First-principles data

hexagonal IrCu (P-6m2), -2.25% uniaxial strain along [1-100]; PET-MAD-S 1.6 (machine-learned potential); mean atomic volume: 13.1 A^3/atom
beta-Ti, at 5 GPa; PBEsol; mean atomic volume: 15.8 A^3/atom [lab value: Ti (Im-3m) at ambient pressure: volume 17.68 Å³/atom (298 K, diffraction)]